[HSE06] Al1 Cu3 S4 (space group I-42m), +2.25% strain along the [001] axis, no transverse cell relaxation: calculated band gap = 0.00 eV
[HSE06] P4 V1 (space group C2/c), -1.6% (100) biaxial strain: lowest zone-centre optic mode frequency (negative when imaginary) = 118.0 cm-1
[LDA] Bi3 Ga1 O1 (space group Pm-3m): lowest zone-centre optic mode frequency (negative when imaginary) = -40.00 cm-1
[r2SCAN] Cd4 Hg2 S3 Se2 Te1 (space group Cm), (001) plane strained biaxially by -3.6%, remaining dimensions unchanged: E(ε) − E(0) = 28.17 meV atom⁻¹, direction-averaged in-plane stress σ_ip (positive for tension) = -4.754 GPa
[OFR2] Ca2 Ni2 Zn1 (space group Immm): V/N = 18.5 A^3/atom
[PBEsol] CaLuS2 (space group P4/mmm): Debye temperature Θ_D from the average sound velocity = 380.5 K
[rev-vdW-DF2] BaAu2GaGe (space group I-4m2): elastic stiffness coefficient c33 = 82.32 GPa, elastic stiffness coefficient c44 = 32.74 GPa, ν (Hill average) = 0.336, isotropic aggregate V_P = 3.202 km s⁻¹, speed of sound (shear waves, polycrystal) = 1.593 km s⁻¹, Debye temperature Θ_D from the average sound velocity = 185.3 K
[HSE06] Ca1 F2 (space group Fm-3m): calculated band gap = 9.45 eV [lab value: band gap = 12.0 eV]
[PBEsol] anti-ThCr2Si2-type Gd2BiO2, -1% (001) biaxial strain: strain component in the direction normal to (001) = 0.698 %
[HSE06] α-Li2O, ε_[001] = +3%, uniaxial: calculated direct gap E_g,dir = 6.954 eV, E(ε) − E(0) = 4.724 meV atom⁻¹, tension-positive uniaxial stress = 6.322 GPa
[mTASK] As1 Ca1 Mg2 N1 (space group P4/mmm): effective mass of electrons = 0.15 m0
[PBEsol] Ni3 Pt1 (space group R-3m), [1-100], [0001] shear strain component = +4.5%: average DOS within approximately ±0.2 eV of the Fermi level = 1.597 states/eV per atom, ⟨v_F⟩ = 2.670 10⁵ m/s, spin polarisation in the vicinity of the Fermi level = -76.54 %, maximum spin magnetic moment on a single atom = 0.738 μB, E(ε) − E(0) = 7.661 meV atom⁻¹, shear stress = 4.660 GPa